## Sr2GeSiN4 [I-4], on the lattice of Ca2GeSiN4
AK13 results
calculated E_g: 4.68 eV

## Nb5Al3 [Cmmm], on the lattice of Nb5In3
HISS results
calculated E_g: 0.00 eV

## Ca4HfGe3O12 [P-1]
hybrid DFT (HSE06) results
calculated E_g: 4.87 eV

## KMgBi [P4/nmm], at 4 GPa
hybrid DFT (HSE06) results
calculated E_g: 1.45 eV
expt.: KMgBi (P4/nmm) at ambient pressure: band gap 0.02 eV (single crystal, 5.2 K, scanning tunnelling spectroscopy)

## ZrIr2As2 [I4/mmm]
MS-PBEl results
calculated E_g: 0.00 eV

## cubic Li3N (lithium nitride) [No. 221], +1% axial strain in the [001] direction
hybrid DFT (HSE06) results
calculated E_g: 1.65 eV
expt.: unstrained Li3N (P6/mmm): band gap 2.2 eV (300 K)

## NaLiGa2Se4 [I-4]
DD-RSH-CAM results
calculated E_g: 3.67 eV

## rhombohedral F2 Fr1 K1 [No. 166]
hybrid DFT (HSE06) results
calculated E_g: 6.91 eV